Simulation summary

Calculations on tetragonal erbium iron boride ErFe2B2 in #139 with DFT-PBE (remark: 4f moments left out) yield a maximum magnetic moment on an individual atom of 0.72 μ_B, a saturation magnetic polarisation J_s of 0.00 T, a spin polarization ratio at the Fermi energy (absolute value) of 0.0 % and an energy advantage of parallel spin alignment over the best alternative arrangement of -6 meV per magnetic atom.
Calculations on RbMn2Te2 in Fmmm with DFT-r2SCAN yield a maximum magnetic moment on an individual atom of 3.94 μ_B, a saturation magnetic polarisation J_s of 0.00 T and a spin polarization ratio at the Fermi energy (absolute value) of 0.0 %.
With DFT-r2SCAN, we obtain for Rb2MnPdF6 in Fm-3m a maximum magnetic moment on an individual atom of 3.94 μ_B, a saturation magnetic polarisation J_s of 0.23 T and an energy advantage of parallel spin alignment over the best alternative arrangement of -221.1 meV per magnetic atom.
Calculations on rock-salt nickel(II) oxide with DFT-PBE yield a maximum magnetic moment on an individual atom of 1.37 μ_B, a saturation magnetic polarisation J_s of 0.00 T and an energy advantage of parallel spin alignment over the best alternative arrangement of -263.2 meV per magnetic atom. Experiment gives it an ordered moment of 2.2 μB (for Ni, 300 K, magnetic X-ray scattering).
Calculations on triclinic manganese chromium fluoride Mn3CrF10 in #2 with DFT-PBE yield a maximum magnetic moment on an individual atom of 3.97 μ_B, a saturation magnetic polarisation J_s of 0.00 T and an energy advantage of parallel spin alignment over the best alternative arrangement of -2 meV per magnetic atom.
With r2SCAN+U, we obtain for orthorhombic CoCs3O6 in #46 a maximum magnetic moment on an individual atom of 2.83 μ_B, a saturation magnetic polarisation J_s of 0.00 T and an energy advantage of parallel spin alignment over the best alternative arrangement of -252.6 meV per magnetic atom.
Calculations on orthorhombic intermetallic GdAu in #62 with DFT-r2SCAN yield a maximum magnetic moment on an individual atom of 7.14 μ_B, a saturation magnetic polarisation J_s of 0.00 T, a spin polarization ratio at the Fermi energy (absolute value) of 0.0 % and an energy advantage of parallel spin alignment over the best alternative arrangement of -9 meV per magnetic atom.
With DFT-r2SCAN, we obtain for cubic titanium cobalt silicide Ti6Co16Si7 in #225 a maximum magnetic moment on an individual atom of 1.14 μ_B, a saturation magnetic polarisation J_s of 0.00 T, a spin polarization ratio at the Fermi energy (absolute value) of 0.0 % and an energy advantage of parallel spin alignment over the best alternative arrangement of -23 meV per magnetic atom.
Calculations on Cu2MnAl Heusler alloy in Fm-3m with DFT-PBE yield a maximum magnetic moment on an individual atom of 3.37 μ_B, a saturation magnetic polarisation J_s of 0.78 T, a spin polarization ratio at the Fermi energy (absolute value) of 0.0 % and an energy advantage of parallel spin alignment over the best alternative arrangement of 110 meV per magnetic atom. Measurements on it find an ordered moment of 4 μB (Heusler, for Mn) and a saturation magnetisation of 0.912 T (low temperature, T to 0 K).
Calculations on trigonal magnesium manganese phosphide MgMn2P2 in #164 with r2SCAN+rVV10 yield a maximum magnetic moment on an individual atom of 3.74 μ_B, a saturation magnetic polarisation J_s of 0.00 T and an energy advantage of parallel spin alignment over the best alternative arrangement of -456 meV per magnetic atom.
Calculations on orthorhombic F8GeRe in #38 with r2SCAN+rVV10 yield a maximum magnetic moment on an individual atom of 1.30 μ_B, a saturation magnetic polarisation J_s of 0.00 T and an energy advantage of parallel spin alignment over the best alternative arrangement of -176 meV per magnetic atom.
Calculations on triclinic barium yttrium iron oxide BaYFe4O8 in #1 with r2SCAN+U yield a maximum magnetic moment on an individual atom of 3.69 μ_B, a saturation magnetic polarisation J_s of 0.06 T and an energy advantage of parallel spin alignment over the best alternative arrangement of -207 meV per magnetic atom.
Calculations on monoclinic F2FeK2O4S in #11 with r2SCAN+U yield a maximum magnetic moment on an individual atom of 3.47 μ_B, a saturation magnetic polarisation J_s of 0.00 T and an energy advantage of parallel spin alignment over the best alternative arrangement of -1 meV per magnetic atom.
With DFT-PBE, we obtain for orthorhombic perovskite barium uranate(IV) a maximum magnetic moment on an individual atom of 1.60 μ_B, a saturation magnetic polarisation J_s of 0.27 T, a spin polarization ratio at the Fermi energy (absolute value) of 100 % and an energy advantage of parallel spin alignment over the best alternative arrangement of 17 meV per magnetic atom.
With r2SCAN+rVV10, we obtain for orthorhombic Mn2N2OSi in #36 a maximum magnetic moment on an individual atom of 3.74 μ_B, a saturation magnetic polarisation J_s of 0.00 T and an energy advantage of parallel spin alignment over the best alternative arrangement of -304 meV per magnetic atom.
With DFT-r2SCAN, we obtain for monoclinic manganese boride Mn5B16 in #10 (remark: the magnetic order is undecided) a maximum magnetic moment on an individual atom of 0.77 μ_B, a saturation magnetic polarisation J_s of 0.03 T, a spin polarization ratio at the Fermi energy (absolute value) of 24 % and an energy advantage of parallel spin alignment over the best alternative arrangement of -7 meV per magnetic atom.